DFT results

formula; symmetry; system; method; remark; magnetic moment per atom [μB/atom]; experimental value
NaLaVO4; I4mm; +5.4% [001]/[100] shear strain; vdW-DF-C09; -; 0.11; -
CoNiIn2; P4/mmm; +2% biaxial strain in the (100) plane; r2SCAN; -; 0.32; -
ilmenite-type MnSnO3; -; -; PBEsol+U; -; 0.00; -
Ba2TiRuO6; P4/mmm; -; r2SCAN; -; 0.20; -
Hf2Co21B6; Fm-3m; -; PBE; -; 0.67; -
FeCr2S2Se2; C2/m; (001) in-plane biaxial strain of -0.8%; vdW-DF-C09; -; 0.30; -
Rb2Ni3GeF12; R-3m; -; PBE+U; -; 0.11; -
MnCoB2; Pmn21; -2.4% uniaxial strain along [001]; PBE; -; 0.48; unstrained Co0.5Mn0.5B (alloy, Pnma): saturation moment per atom = 0.4245 μB (VSM)
SrTiI2; P-3m1; at the lattice parameters of SrZrI2; LDA; -; 0.06; -
LaVO3; Pm-3m; -; PBEsol+U; doubtful; 0.12; -
SrRuO3; I4/mcm; (001)-plane biaxial strain: +2%, cell clamped out of plane; PBE; -; 0.39; unstrained SrRuO3 (orthorhombic distorted perovskite (GdFeO3 type), Pnma): saturation moment per atom = 0.28 μB (high-field magnetization)
MnFePt2Ni4; C2/m; uniaxially strained by +1.5% along [001]; PBEsol; -; 1.21; -